Calculated properties

- vacancy-ordered double perovskite cesium hexachlorotitanate, under 1.5 GPa: GW (G₀W₀@PBEsol) calculated min. direct gap 4.778 eV
- monoclinic Mg10GeBi [C2], (001)-plane biaxial strain: +1.6%: DFT-LDA density of states within about 0.4 eV of the Fermi energy 0.419 states/eV per atom, ⟨σ∥⟩ (tension positive) 1.040 GPa
- trigonal W2Ta2SSe7 [P3m1]: DFT-LDA mean atomic volume 19.8 Å³/atom
- titanium ditelluride (TiTe2), freestanding sheet, lattice parameters set to MoTe2 values: GGA-PBEsol density of states within about 0.4 eV of the Fermi energy 0.565 states/eV per atom
- rock-salt lithium iodide: GW (G₀W₀@PBE) calculated energy band gap 5.96 eV [expt.: band gap 6.1 eV (rock salt, mostly low-temperature values)]
- orthorhombic BiSb3SeTe5 [Imm2], (001)-plane biaxial strain: +1.5%: LAK calculated energy band gap 0.00 eV
- h-boron nitride [P63/mmc], uniaxial [11-20] strain of -1.6%: rev-vdW-DF2 mean atomic volume 8.8 Å³/atom [expt.: unstrained BN (P63/mmc): volume 9.04 Å³/atom (diffraction)]
- orthorhombic CsGeI2Br [Fmmm]: HSE06@PBE calculated energy band gap 2.01 eV